{"formula": "AuInTeSe", "sg": "P1", "xc": "r2SCAN+D4", "remark": "doubtful: it includes the strain energy of another functional's geometry", "formation energy [eV/atom]": -0.3}
{"formula": "Zr3Pd4Bi2As2", "sg": "I-42m, No. 121", "xc": "evGW@r2SCAN", "theoretical bandgap energy [eV]": 0.5}
{"formula": "BGaAl3As5", "sg": "Imm2, No. 44", "xc": "SevenNet-0 (machine-learned potential)", "formation energy [eV/atom]": -0.3}
{"formula": "CaMg2Cd2", "sg": "I4/mmm", "case": "on the lattice of CaMg2Zn2", "xc": "HSE12s", "lowest Γ-point phonon frequency excluding acoustic modes (imaginary reported as negative) [cm⁻¹]": 76.91}
{"formula": "orthorhombic NiGe", "case": "-2% uniaxial strain along [001]", "xc": "PBEsol+DMFT", "theoretical bandgap energy [eV]": 0.0}
{"formula": "CsCaI3", "sg": "Cmcm", "xc": "SG4", "theoretical lowest direct band-gap energy E_dir [eV]": 3.544}
{"formula": "CuAgCoBr4", "sg": "I-4, No. 82", "case": "+3% uniaxial strain along [110], other dimensions held", "xc": "GGA-PBEsol", "remark": "without LO-TO splitting", "highest Γ-point phonon frequency [cm⁻¹]": 238}
{"formula": "RhPdZnAl", "sg": "P4mm, No. 99", "xc": "DFT-LDA", "cell volume per atom [Å³ per atom]": 13}
{"formula": "Ga2Se2Te", "sg": "I41md, No. 109", "case": "-1.5% biaxial strain in the (110) plane", "xc": "r²SCAN", "cell volume per atom [Å³ per atom]": 29, "experimental value": "unstrained Ga2Se2Te (I41md): volume = 28.26 Å³/atom (diffraction)"}
{"formula": "NbCuCo4", "sg": "F-43m", "xc": "HSEsol", "cell volume per atom [Å³ per atom]": 12}
{"formula": "Rb2SiCl6", "sg": "Fm-3m, No. 225", "xc": "r²SCAN", "lowest Γ-point phonon frequency excluding acoustic modes (imaginary reported as negative) [cm⁻¹]": 59.51, "mean phonon thermal conductivity κph at a temperature of 300 K [W/(m K)]": 0.959, "average lattice thermal conductivity of the isotopically pure crystal at 300 K [W/(m K)]": 0.979}
{"formula": "BaCdOSe", "sg": "P63mc", "case": "+0.75% biaxial strain in the (0001) plane", "xc": "DFT-LDA", "lowest Γ-point phonon frequency excluding acoustic modes (imaginary reported as negative) [cm⁻¹]": 44.64, "orientationally averaged electronic relative permittivity εr,∞": 5.805, "direction-averaged n(0)": 2.409, "Δn (ne − no)": -0.295}
{"formula": "FeNiSi2", "sg": "P4/mmm", "xc": "HSE", "compression modulus [GPa]": 198}
{"formula": "VNi2Ga", "sg": "P4/mmm", "xc": "AM05", "average DOS within approximately ±0.2 eV of the Fermi level [states/eV per atom]": 0.961, "mean Fermi velocity ⟨vF⟩ [10⁵ m/s]": 3.103}
{"formula": "Ir3ZnGa2", "sg": "P4/mmm", "xc": "MACE-MPA-0 (machine-learned potential)", "compression modulus [GPa]": 231}
{"formula": "SrIrRhSe6", "sg": "P312, No. 149", "xc": "MACE-MPA-0 (machine-learned potential)", "arithmetic mean of the Voigt and Reuss shear moduli [GPa]": 18.48, "VRH Young's modulus [GPa]": 49.96, "elastic stiffness c11 [GPa]": 105.9, "elastic stiffness c12 [GPa]": 72.10, "elastic stiffness c13 [GPa]": 38.34, "elastic stiffness c33 [GPa]": 53.32}
{"formula": "AgBSe2", "sg": "C2/m, No. 12", "xc": "r²SCAN", "lattice constant a [Å]": 10.81, "b [Å]": 7.743, "c [Å]": 4.024, "ρ [g cm⁻³]": 5.618, "mean distance to the closest neighbouring atom [Å]": 2.116, "lattice angle β of the conventional cell [°]": 103.8}
{"formula": "Ga3AlAs3Sb", "sg": "R3m, No. 160", "xc": "HSE", "theoretical bandgap energy [eV]": 0.7}
{"formula": "h-BN", "sg": "P63/mmc", "xc": "rev-vdW-DF2", "cell volume per atom [Å³ per atom]": 9, "experimental value": "volume = 9.04 Å³/atom (diffraction)"}
{"formula": "K2PbGeBr6", "sg": "R3", "xc": "r²SCAN", "average electron effective mass [m₀]": 0.65}
{"formula": "NaZnAs", "sg": "P63mc, No. 186", "xc": "HSE", "theoretical bandgap energy [eV]": 1.0}
{"formula": "Ba2IrO6", "sg": "Fm-3m, No. 225", "xc": "MACE-MPA-0 (machine-learned potential)", "lowest Γ-point phonon frequency excluding acoustic modes (imaginary reported as negative) [cm⁻¹]": -68.59}
{"formula": "Mg2CaBN3", "sg": "P63/mmc, No. 194", "case": "-1.5% biaxial strain in the (0001) plane, other dimensions held", "xc": "GGA-PBEsol", "average DOS within approximately ±0.4 eV of the Fermi level [states/eV per atom]": 0.198, "ΔE vs. the undeformed cell [meV per atom]": 4.104, "mean in-plane stress σ∥ (positive = tensile) [GPa]": -3.204}
{"formula": "Ac4N2O3", "sg": "C2/m, No. 12", "xc": "r²SCAN", "average electron effective mass [m₀]": 0.52}